Computed values

According to GGA-PBEsol, PtIr<sub>3</sub>GeSi<sub>3</sub> (space group Pm) (uniaxially strained by +0.8% along [010]) has an average volume per atom of 14.7 Å³/atom.
According to LDA, Ba<sub>2</sub>SbTaO<sub>6</sub> (space group Fm-3m) has a density of 7.534 g/cm^3, an average nearest-neighbour interatomic distance of 2.196 Å, a lattice parameter a of 8.404 Å and a mean distance between the antimony site and the 6 closest atoms of 2.234 Å.
As measured, SiO2 (C2221) has a = 5.034, b = 8.755, c = 8.212 Å (diffraction, on the paper's own axes). As measured, unstrained SiO2 (α-tridymite, C2221) has a density of 2.26 g/cm³ (natural mineral). At the GGA-PBEsol level, orthorhombic tridymite (silicon(IV) oxide) (space group C222<sub>1</sub>) ((001) plane strained biaxially by +1.5%) shows a lattice parameter a of 5.075 Å, a b-axis length of 9.015 Å, a unit-cell edge length c of 8.323 Å, a density of 2.096 g/cm^3, an average nearest-neighbour interatomic distance of 1.615 Å and a smallest first-neighbour distance of silicon of 1.610 Å.
At the LDA level, Ge<sub>3</sub>C (space group P3m1) (at 8 GPa) shows a ΔV/V of -6.890 %.